Calculated properties

| Formula | Symmetry | Case | Functional | Volume [Å³ per atom] | expt. |
|---|---|---|---|---|---|
| gamma-GaSe | - | - | DFT-LDA | 23.5 | GaSe (P63/mmc): volume 24.13 Å³/atom (diffraction) |
| B2 InPd | - | - | TPSS | 17.5 | - |
| YPdGa2Al4 | P4/mmm | - | DFT-LDA | 17.5 | - |
| Nb3C2 | R-3c | - | GGA-PBEsol | 12.7 | - |
| Ni2CuIn | Pmmm | - | SCAN | 12.8 | - |
| CsMg4Bi3 | P4/mmm | - | HSE03 | 34.1 | - |
| LaPtSi3 | I4mm | - | r2SCAN meta-GGA | 18.4 | - |
| Hf2TaAlC4 | Pmmm | - | optPBE-vdW | 11.8 | - |
| LiCuF2 | R-3m | - | GGA-PBEsol | 10.3 | - |
| InGa2B2Bi5 | R3m | - | HSE12s | 28.4 | - |
| ordered In0.5Ga0.5Te | P3m1 | -2.4% biaxial strain in the (0001) plane | rVV10 | 33.3 | - |
| Cs3Bi3Te2SSe3 | Cm | - | r2SCAN meta-GGA | 36.2 | - |